MgCd₄Zn₃O₈ [Pm] by DFT-LDA -> volume 13 Å³ per atom
Li₂TaVO₆ [P4/m] by DFT (PBE) (remark: doubtful) -> reciprocal of the direction-averaged inverse hole effective mass 1.880 mₑ
BaSrTi2O6 [P4/mmm], -1.5% biaxial strain in the (110) plane by r2SCAN meta-GGA -> reciprocal of the direction-averaged inverse hole effective mass 1.220 mₑ, strain-induced change in total energy 7.411 meV atom⁻¹, average of the two in-plane principal stresses (tension taken as positive) -6.235 GPa
TiSnS₄ [Imma], +1% uniaxial strain along [010] by DFT (PBE) -> volume 23 Å³ per atom
MgSnZn2O4 [P-42m], at 8 GPa by DFT (PBE) (remark: doubtful) -> reciprocal of the direction-averaged inverse hole effective mass 1.683 mₑ
hexagonal close-packed lutetium, +3% biaxial strain in the (0001) plane by r2SCAN meta-GGA -> volume 31 Å³ per atom [experiment: unstrained Lu (P63/mmc): volume 29.50 Å³/atom (diffraction)]
BiRuV2O6 [R3] by PET-OMat-S (machine-learned potential) (remark: not the ground state) -> bulk modulus 156 GPa
B1 mercury telluride by DFT-LDA -> volume 26 Å³ per atom [experiment: HgTe (F-43m): volume 33.85 Å³/atom (diffraction)]
Pt (platinum) [Fm-3m] by MS2 -> DOS near E_F (about ±0.2 eV) 1.715 states/eV per atom, average v_F 4.426 10⁵ m/s
MgZn₅O₆ [Cm], -0.8% biaxial strain in the (001) plane by HSE06@PBE -> calculated E_gap 2.8 eV
rutile titanium dioxide, +2.4% biaxial strain in the (110) plane by r2SCAN meta-GGA -> reciprocal of the direction-averaged inverse hole effective mass 2.598 mₑ [experiment: unstrained TiO2 (anatase, I41/amd): hole mass 0.8 m_e (298 K)]
ScIn₂AlO₆ [R3] by DFT (PBEsol) -> unit-cell edge length a 5.276 Å, c-axis lattice parameter 14.06 Å, ρ 5.845 g cm⁻³, average nearest-neighbor distance 1.990 Å, shortest bond length from O to its first coordination sphere 1.918 Å, distance from oxygen to the furthest atom in its first coordination sphere 2.276 Å
NbW₃S₈ [Pmm2], +0.75% shear strain between [100] and [001] by DFT-LDA -> calculated E_gap 0.0 eV
Al₂PAs [F-43m] by DFT-LDA (remark: doubtful: it includes the strain energy of another functional's geometry) -> E − E(P-4m2 ordering) 1.549 meV atom⁻¹
MgGeAs2 [I-42d] by WC -> bulk modulus 55 GPa
Cd₂SSe [P-4m2], +3% biaxial strain in the (001) plane by Stillinger-Weber (force field) (remark: without LO-TO splitting) -> highest Γ-point phonon frequency 363 cm⁻¹
MnPtNi6 [Fm-3m] by DFT (PBEsol) -> DOS near E_F (about ±0.2 eV) 1.228 states/eV per atom, maximum atom-resolved spin moment 3.426 μ_B
ScGaAl₂N₄ [Pm], +4.5% biaxial strain in the (010) plane by GW (G0W0 from PBE) -> calculated minimum direct band gap 4.031 eV
TaSnS4 [P2/m] by rev-vdW-DF2 -> DOS near E_F (about ±0.2 eV) 0.401 states/eV per atom
WCrS₆ [P4/mmm] by DFT (PBE) (remark: doubtful) -> total magnetic moment per atom 0.2 μB per atom
B1 chromium nitride by DFT-LDA (remark: not the ground state) -> bulk modulus 347 GPa [experiment: bulk modulus 257 GPa (powder, 300 K, synchrotron X-ray diffraction in a large-volume press)]
15R-SiC [R3m], +1.5% biaxial strain in the (0001) plane by Tersoff (force field) -> volume 11 Å³ per atom [experiment: unstrained SiC (P3m1): volume 10.34 Å³/atom (diffraction)]
CuPt-ordered Ga₂PAs, +1.5% biaxial strain in the (11-20) plane, other dimensions held by PET-OMat-S (machine-learned potential) -> lowest q = 0 optical phonon frequency ν_opt (minus sign if imaginary) 68.70 cm⁻¹
GaB₃As₄ [P3m1] by DFT-LDA -> D(E_F) 0.107 states/eV per atom
InGa₃N₃As [P3m1] by AM05 -> ΔE_f -0.2 eV atom⁻¹
InGaSeTe [Ima2] by MACE-MPA-0 (machine-learned potential) -> ΔE_f -0.4 eV atom⁻¹
Ba₂TiTaO₆ [P4/mmm], +1% biaxial strain in the (001) plane by PBEsol+U -> DOS near E_F (about ±0.2 eV) 0.211 states/eV per atom
BeZn₅S₅Te [P3m1] by MACE-MPA-0 (machine-learned potential) -> Voigt–Reuss–Hill shear modulus 31.10 GPa, E_Hill 80.81 GPa, single-crystal elastic constant C11 113.4 GPa, single-crystal elastic constant C12 51.71 GPa, single-crystal elastic constant C13 36.40 GPa, single-crystal elastic constant C33 127.3 GPa
chalcostibite-type copper antimony diselenide, +1.5% biaxial strain in the (001) plane by r2SCAN meta-GGA -> volume 24 Å³ per atom
Hf2SnGeO8 [Immm], -2.4% biaxial strain in the (001) plane, other dimensions held by DFT (PBE) -> calculated E_gap 2.3 eV
HfZrO4 [R-3m] by DFT (PBEsol) -> reciprocal of the direction-averaged inverse hole effective mass 0.701 mₑ
rutile ZnF2 [P42/mnm] by DFT (PBE) (remark: without LO-TO splitting) -> highest Γ-point phonon frequency 484 cm⁻¹ [experiment: highest zone-centre phonon 522 cm⁻¹ (rutile, B2g Raman)]